Al3ScO6 (#6) (constrained to the GaAl3O6 lattice) was studied in rSCAN, where its harmonic mean of the directional hole effective masses equals 0.864 m0. Within PBEsol, delafossite CuAlO2 (R-3m) (remark: doubtful) is found to have a harmonic mean of the directional hole effective masses of 2.265 m0. Measurements on it find a hole mass of 0.9 m_e (delafossite 3R, single crystal, in the basal plane, 300 K, ARPES). Ge6SeTe5 (Cm) (-2% biaxial strain in the (001) plane) was studied in LDA (remark: doubtful: the gap is so narrow that the bands may be inverted), where its harmonic mean of the directional hole effective masses equals 0.145 m0. MoHfCdO6 (#149) was studied in r2SCAN, where its harmonic mean of the directional hole effective masses equals 1.169 m0. Within PBEsol, Cd4SiS6 (#9) ([010]–[001] shear strain: +3%) is found to have a harmonic mean of the directional hole effective masses of 1.405 m0, a strain energy per atom of 1.213 meV/atom and a τ of 0.570 GPa. Within r2SCAN, BiCuCl4 (#166) (remark: doubtful) is found to have a harmonic mean of the directional hole effective masses of 1.852 m0. Within PBEsol, α-ReCsO4 (#141) (remark: doubtful) is found to have a harmonic mean of the directional hole effective masses of 3.518 m0. Within PBE, Ti3SrBa2O9 (#65) (uniaxial strain ∥ [001]: -0.75%) (remark: doubtful) is found to have a harmonic mean of the directional hole effective masses of 1.207 m0. GeBiSbSe4 (#160) was studied in rVV10, where its harmonic mean of the directional hole effective masses equals 0.461 m0. Within WC, ordered Sn0.5Ge0.5O2 (#13) ((001) biaxial strain, ε = -2%) (remark: doubtful) is found to have a harmonic mean of the directional hole effective masses of 0.775 m0. Within LDA+U, Sr2TiPbO6 (Amm2) (remark: doubtful) is found to have a harmonic mean of the directional hole effective masses of 1.434 m0. ilmenite-type SnMgO3 (#148) (under an applied pressure of 2.5 GPa) was studied in PBE+D3, where its harmonic mean of the directional hole effective masses equals 2.044 m0.